DFT results

Q: What does MACE-MPA-0 (machine-learned potential) give for La₂YAlO₆ in P2₁/c, #14?
A: The mean atomic volume is 13.3 Å³/atom.

Task: estimate the EAM (force field) result for Pd₄Ni₅ in I4/mmm, #139.
Answer: mean atomic volume 12.9 Å³/atom

Q: What does r²SCAN+D3(BJ)-ATM give for BaAgGa3 in I4mm?
A: The mean atomic volume is 22.7 Å³/atom.

Task: estimate the GGA-PBEsol result for HfRhCoGa in F4̄3m, #216.
Answer: mean atomic volume 14.1 Å³/atom

Q: What does PET-MAD-S 1.6+D3(BJ) (machine-learned potential) give for TiSe2 in Fd-3m?
A: The mean atomic volume is 21.5 Å³/atom.
Measurements on TiSe2 (P-3m1) find a volume of 21.60 Å³/atom (diffraction).

Q: What does SevenNet-l3i5 (machine-learned potential) give for CsAgF₃ in I4/mcm, #140?
A: The mean atomic volume is 19.0 Å³/atom.
In the lab, it shows a volume of 17.94 Å³/atom (diffraction).

Q: What does r²SCAN give for La₂Ni₂GeAs in Amm2, #38?
A: The mean atomic volume is 20.9 Å³/atom.

Q: What does HSE give for LaAlWO₆ in P312, #149?
A: The mean atomic volume is 12.7 Å³/atom.

Q: What does GGA-PBEsol give for Sr₅CaSeTe₅ in Cm, #8?
A: The mean atomic volume is 34.3 Å³/atom.

Q: What does GGA-PBEsol give for Ta₅Re₆Si in Cmmm, #65?
A: The mean atomic volume is 15.5 Å³/atom.

Task: estimate the PET-MAD-S 1.6+D3(BJ) (machine-learned potential) result for Li₂ZnSiSe₂Te₂ in C2, #5.
Answer: mean atomic volume 24.7 Å³/atom

Task: estimate the r²SCAN result for Tb₂BiO₂ in I4/mmm, #139.
Answer: mean atomic volume 20.4 Å³/atom